First-principles data

HSE06@PBE predicts that monoclinic Pb<sub>4</sub>Mg<sub>4</sub>S<sub>7</sub>Se (Cm, no. 8) (+1% equibiaxial strain in (100)) has a theoretical band gap of 1.91 eV. PBEsol gives Hf2VNbN4 (P-6m2) (on the lattice of Hf2TaNbN4) a theoretical band gap of 0.00 eV. PBE gives Ta3Nb3C2N4 (Cm) (at 2.5 GPa) a theoretical band gap of 0.00 eV. PBEsol+D3(BJ) predicts that hexagonal Al<sub>2</sub>NP (P-6m2, no. 187) has a theoretical band gap of 0.00 eV. GW (G0W0 from PBEsol) predicts that cubic ordered Zr<sub>0.75</sub>Hf<sub>0.25</sub>O<sub>2</sub> (P-43m, no. 215) has a theoretical band gap of 5.70 eV. r²SCAN gives orthorhombic NiAg<sub>2</sub>Al<sub>5</sub> (Pmm2, no. 25) (-1.2% equibiaxial strain in (001)) a theoretical band gap of 0.00 eV. LAK predicts that Ruddlesden–Popper Sr<sub>3</sub>Ti<sub>2</sub>O<sub>7</sub> has a theoretical band gap of 2.45 eV. Experiment gives it a band gap of 3.44 eV (powder, 295 K, diffuse reflectance). LDA gives orthorhombic Na<sub>4</sub>Mn<sub>4</sub>PAs<sub>3</sub> (Pmm2, no. 25) (ISPIN = 1) a theoretical band gap of 0.00 eV.